Simulation summary

Crystal, Symmetry, System, Theory, Remark, Result, measured
Ta2W5, "R-3m, #166", -, DFT (r2SCAN), -, density 18.56 g/cm³; energy above competing phases 3 meV/atom; cohesive energy 8.06 eV/atom; states at Fermi level 0.35 per eV per atom, -
La3YO6, "R-3, #148", Al_{i}, "the study of a defect (r²SCAN, against HSE06's band edges)", -, "defect's formation energy in mid-gap, under the growth that favours it -0.56 eV; interstitial's formation energy in mid-gap, from its element -0.99 eV", -
delta-GaSe, -, -, r²SCAN+rVV10, -, density 5.03 g/cm³; energy above competing phases -90 meV/atom; cohesive energy 3.54 eV/atom, GaSe (hexagonal): density = 5.03 g/cm³ (300 K)
Zr2RhCu, "P2_1/m, #11", -, DFT (r2SCAN), -, density 8.10 g/cm³; energy above competing phases -12 meV/atom; cohesive energy 5.71 eV/atom; states at Fermi level 0.55 per eV per atom, -
Na3SmBr6, R3, -, r²SCAN+rVV10, -, bulk modulus 21 GPa, -
BaCdSbF, "P4/nmm, #129", -, r²SCAN+rVV10, -, magnetic moment 0.00 μB/atom, -
CaPtGa5, "P4/mmm, #123", -, DFT (r2SCAN), -, magnetic moment 0.00 μB/atom, -
Mg2CdZn2S5, I-4m2, -, "the study of doping limits (r²SCAN+rVV10, against HSE06's band edges)", -, n-type doping limit below the conduction-band bottom 0.02 eV; p-type doping limit above the valence-band top 0.12 eV; higher doping limit 0.12 eV, -
NdHBr2, "P6_3/mmc, #194", -, r²SCAN+rVV10, -, formation energy -1.77 eV/atom, -
Sc5MgGa3, P63/mcm, (10-12) surface, DFT (r2SCAN), -, surface energy 1.38 J/m2, -
beta-NaFeO2-type CdGeN2, -, -, "a calculation of effective masses (r²SCAN on HSE06's structure, without spin-orbit coupling)", -, "density-of-states mass of the electrons 0.16 mₑ; density-of-states mass of the holes 4.71 mₑ; mean hole mass 1.51 mₑ; electrons' least distance to the next band, among the states near their edge 2.95 eV; electron mass in the lightest direction 0.16 mₑ; electron mass in the heaviest direction 0.17 mₑ", -
FeCo5, P-3m1, (01-12) surface, RPBE, -, adsorption energy of N by RPBE -0.46 eV, -
Mg(OH)F, "Pnma, #62", -, hybrid DFT (HSE06), -, calculated least direct gap 6.96 eV, -
Pd7SnP2, I4/mmm, interstitial N, DFT (r2SCAN), -, binding energy of one added N atom -1.83 eV; volume that one added N atom takes up 11.2 Å³; change of the cell's net moment with one N atom added 0.00 μB, -
Lu2TiO5, "Cmcm, #63", start: r²SCAN, G0W0 from r²SCAN, -, least direct gap by G0W0 from r2SCAN 5.41 eV; excess of the least direct gap over the band gap by G0W0 from r2SCAN 0.08 eV, -
Cu2CdSnSe2S2, C2, -, r²SCAN+rVV10, -, density 5.36 g/cm³; energy above competing phases 18 meV/atom; cohesive energy 3.56 eV/atom, -
Ca4Ti4O11, "P1, #1", -, r²SCAN+U, -, calculated band gap 0.22 eV, -
La6WO12, "R-3, #148", -, HSEsol, -, calculated band gap 4.65 eV, -
inverse spinel Zn2SnO4 (110) surface, "Imma, #74", -, r²SCAN+rVV10, -, surface energy 1.40 J/m2, -
Zr2N (110) surface, "P4_2/mnm, #136", -, DFT (r2SCAN), -, adsorption energy of whole H2 in r2SCAN -0.31 eV, -
TiTaSi (111) surface, "Fmmm, #69", -, RPBE, -, adsorption energy of whole H2O in RPBE -0.75 eV, -
monoclinic HfMo2O8, "C2/c, #15", -, "HSE06 with spin-orbit coupling where it matters, over all directions", -, electron effective mass 1.59 m_e, -
Sr2Cu2CoO2Se2, "I4/mmm, #139", "neutral V_{Se}, Se-rich", r²SCAN+rVV10, -, formation energy 2.88 eV, -
InSbSe, "Pm, #6", -, r²SCAN+rVV10, -, formation energy -0.42 eV/atom, -
maslovite (BiPtTe), -, (201) surface, DFT (r2SCAN), -, work function 4.65 eV, -
BaPtAs, "P2_13, #198", -, DFT (r2SCAN), -, bulk modulus 77 GPa, -
KCaFe4P4, P4/mmm, -, DFT (PBEsol), -, density 4.54 g/cm³; energy above competing phases 11 meV/atom; states at Fermi level 0.49 per eV per atom, -
ZrW2O8, "P-3m1, #164", -, optB86b-vdW, -, volume 16.1 Å³/atom, ZrW2O8 (P213): volume = 17.44 Å³/atom (diffraction)
Sr2MnCl6, "P2_1/c, #14", -, r²SCAN+U+rVV10, -, volume 25.1 Å³/atom, -
LaGdC4, "Cmmm, #65", -, DFT (r2SCAN), -, density 6.00 g/cm³; energy above competing phases 51 meV/atom; cohesive energy 6.68 eV/atom; states at Fermi level 0.32 per eV per atom, -
CdZn4Se4S, "Imm2, #44", -, DFT (r2SCAN), no self-trapped carrier was found, hole self-trapping energy 0.00 eV, -
Sc11Ga20RuO48, "F222, #22", -, DFT (r2SCAN), -, density 5.35 g/cm³; energy above competing phases 78 meV/atom; cohesive energy 5.63 eV/atom, -